Task: estimate the r2SCAN+rVV10 result for Ba2SeO5 (space group No. 107).
Answer: cell volume per atom 16.8 Å^3/atom

Q: What does r2SCAN, against HSE06's band edges give for a Si-for-P substitution in ZnAlPS (space group No. 160)?
A: The acceptor ionization energy is 1.11 eV and the deepest defect level measured from the nearest band edge is 1.11 eV.

Q: What does r2SCAN+rVV10 give for shandite Rh3Sn2S2 (space group No. 166)?
A: The incompressibility is 125 GPa.

Q: What does DFT-HSE06 give for Al16As15PS48 (space group No. 8)?
A: The computed SOC-corrected band gap is 1.83 eV.

Q: What does DFT-r2SCAN give for TiP4O12 (space group No. 60)?
A: The shear modulus of elasticity is 20 GPa and the tensile modulus is 47 GPa.

Q: What does DFT-r2SCAN give for the (-121) surface of Ti4Ta2Nb5 (space group P-1)?
A: The workfunction is 4.38 eV.

Q: What does DFT-HSE06 give for Li7CuMg48Sc8O64 (space group No. 139)?
A: The computed bandgap energy is 3.72 eV.

Task: estimate the r2SCAN+rVV10 result for KYbSe2 (space group No. 166).
Answer: incompressibility 40 GPa

Task: estimate the r2SCAN+U+rVV10 result for Ni2ScSbO6 (space group No. 146).
Answer: cell volume per atom 10.8 Å^3/atom

Q: What does DFT-r2SCAN give for Zr4CoCu3 (space group No. 123) (remark: the magnetic order is undecided)?
A: The largest atomic magnetic moment is 1.54 μ_B, the magnetic polarization J is 0.18 T and the absolute DOS spin polarization at EF is 11 %.

Task: estimate the DFT-r2SCAN result for the In3SbS2(011) surface (space group No. 71) (remark: on (011), O next to In, H to S, at a higher saddle than the lowest, with the bond at 1.48 Å).
Answer: ETS for H2O dissociation in r2SCAN 0.453 eV

Task: estimate the r2SCAN+rVV10 result for the (112) surface of CaMgGa3 (space group I-4m2).
Answer: surface energy σ 0.97 J m⁻²

Task: estimate the r2SCAN+rVV10 result for KCuSe4 (space group No. 19).
Answer: cell volume per atom 25.1 Å^3/atom

Q: What does HSE06 with spin-orbit coupling where it matters, averaged at 300 K, over all directions give for BaAg2Te2 (space group No. 62)?
A: The average hole effective mass (HSE06) is 0.44 mₑ.

Q: What does the study of a defect (r2SCAN+rVV10, against HSE06's band edges, with one trapped carrier's self-interaction removed) give for an As-for-Se substitution in ordered ZnTe0.5Se0.5 (space group No. 115)?
A: The defect formation energy E_f (EF at midgap, most favorable chemical potentials) is 0.14 eV.

Q: What does DFT-r2SCAN give for the YScMn3FeGe4(001) surface (space group No. 25)?
A: The surface energy σ is 1.22 J m⁻².

Q: What does DFT-r2SCAN give for Ti47ReIn16 (space group No. 8) (remark: the magnetic order is undecided)?
A: The largest atomic magnetic moment is 1.24 μ_B, the magnetic polarization J is 0.03 T and the absolute DOS spin polarization at EF is 1 %.

In experiments on RhTe2 (Pa-3), the volume is 22.27 Å³/atom (diffraction).
Task: estimate the DFT-r2SCAN result for pyrite-type RhTe2.
Answer: cell volume per atom 22.9 Å^3/atom

Task: estimate the DFT-r2SCAN result for ZnBeGe2N4 (space group No. 82).
Answer: cell volume per atom 10.3 Å^3/atom

Task: estimate the DFT-r2SCAN result for the (011) surface of K2PdS2 (space group Immm).
Answer: E_vac − E_VBM 3.38 eV

Q: What does DFT-r2SCAN give for La16NiSi11 (space group No. 81)?
A: The D_calc is 5.33 g/cm3, the energy above the convex hull of competing phases is 29 meV/atom, the cohesive energy Ec is 4.94 eV atom⁻¹ and the electronic density of states at the Fermi level N(EF) is 0.28 per eV per atom.

Q: What does DFT-r2SCAN give for Cu2HfSn (space group No. 225)?
A: The formation energy from the elements is -0.08 eV atom⁻¹.

Q: What does vdW-DF-cx give for Pb3TeO6 (space group C2/m)?
A: The cell volume per atom is 15.6 Å^3/atom.

Task: estimate the DFT-HSE06 result for CaAl2Sb2O7 (space group No. 155).
Answer: cell volume per atom 15.3 Å^3/atom

Q: What does DFT-r2SCAN give for the (10-11) surface of NiCuBi2 (space group P-3m1) (no spin)?
A: The workfunction is 4.33 eV.

Task: estimate the DFT-r2SCAN result for the Ti3CuN(011) surface (space group No. 63).
Answer: surface energy σ 2.18 J m⁻²

Task: estimate the DFT-HSE06 result for Ca4ZrTi3O12 (space group No. 2).
Answer: computed bandgap energy 3.99 eV

Q: What does DFT-r2SCAN give for Pd2PbBi (space group No. 36)?
A: The D_calc is 12.34 g/cm3, the energy above the convex hull of competing phases is 16 meV/atom, the cohesive energy Ec is 3.60 eV atom⁻¹ and the electronic density of states at the Fermi level N(EF) is 0.36 per eV per atom.

Task: estimate the DFT-r2SCAN result for the ZnIn2SnO6(01-12) surface (space group No. 146).
Answer: surface energy σ 1.36 J m⁻²

Q: What does r2SCAN+U+rVV10 give for the USb2O6(001) surface (space group No. 12)?
A: The E_vac − E_VBM is 6.03 eV.

Task: estimate the the study of a defect in DD-RSH-CAM (with r2SCAN's lattice and size correction) result for interstitial H in 6H-SiC (space group P63mc).
Answer: DD-RSH-CAM acceptor ionisation energy of the defect, measured from the valence band edge 1.98 eV, DD-RSH-CAM depth of the defect's deepest level from the nearer band edge 1.17 eV, DD-RSH-CAM donor level of Hi below the conduction band minimum 1.17 eV and E_f(H_i⁺) at the VBM (DD-RSH-CAM, relative to H2 gas) 1.11 eV

Task: estimate the DFT-r2SCAN result for ErTaC2 (space group No. 166) (remark: 4f moments left out).
Answer: net magnetization 0.00 μB per atom